- monoclinic CsSnCl3 in P21/c, (001) surface, 23.0 Å film: DFT (PBEsol) E_vac − E_VBM 5.80 eV [expt.: CsSnCl3 (Pm-3m): ionisation energy 6.44 eV (film, UPS aligned with DFT DOS)]
- HfV₃Bi₂ in No. 63: optPBE-vdW (remark: doubtful) net spin moment 0.15 μB per atom
- Si₃CGe₂ in No. 156: DFT (PBEsol) density of states within about 0.2 eV of the Fermi energy 0.150 states/eV per atom
- YHBrI in P63mc, sheet, 4 layers: rVV10 calculated min. direct gap 2.706 eV
- Ti₃WAl₂ in No. 123, Mo_W center, 1 in 4: HSE06 hybrid DFT ΔE_sub -0.28 eV
- Rb₂Ag₂SeTe in No. 187, Pb_Ag center (next to 3 Te), 1 in 8: TM calculated maximum gap around the Fermi energy 0.605 eV, calculated HOMO-LUMO gap 0.000 eV
- K₂TaNbO₆ in No. 225: r2SCAN meta-GGA bulk modulus B0 202 GPa
- BaAu₂GaSi in No. 129, neutral Vac_Ba center, 30-atom cell: OFR2 density of states within about 0.4 eV of the Fermi energy 0.509 states/eV per atom
- Ti₃WAl₂C₂ in No. 156, neutral Vac_C center (next to 6 Ti), 32-atom cell: r2SCAN meta-GGA mean radial displacement of the defect's first coordination shell (positive outward) 0.066 Å, largest atomic shift in the host crystal 0.066 Å
- SrPd2SnAs in Cmme, Si substituting for As, 1 in 6: AM05 (remark: doubtful: it includes the strain energy of another functional's geometry) ΔE_sub 0.15 eV
- ZrSnPt₃Se₁₀ in No. 156, Br_Se center (site 7 of 10), 1 in 30: r2SCAN+rVV10 ΔE_sub 0.42 eV
- NiO2 in R-3m, sheet, 2 layers: r2SCAN+D3(BJ) E_vac − E_VBM 8.57 eV